First-principles data

Experiment gives TaS2 (2H, P63/mmc) a highest zone-centre phonon of 404 cm⁻¹ (single crystal, 300 K, Raman spectroscopy). We ran vdW-DF on TaS2 (R-3m) (remark: without LO-TO splitting) and found that its maximum zone-center phonon frequency (no LO-TO splitting) is 356 cm-1.
When CdPb$_2$S$_3$ (No. 71) (-0.8% equibiaxial strain in (001)) is calculated with DFT (r2SCAN) (remark: without LO-TO splitting), the maximum zone-center phonon frequency (no LO-TO splitting) is 236 cm-1.
We ran DFT (r2SCAN) on CuInSn (No. 216) (remark: without LO-TO splitting) and found that its maximum zone-center phonon frequency (no LO-TO splitting) is 147 cm-1.
We ran r²SCAN+D4 on BaMgCO$_3$F$_2$ (No. 176) (remark: without LO-TO splitting) and found that its maximum zone-center phonon frequency (no LO-TO splitting) is 1481 cm-1.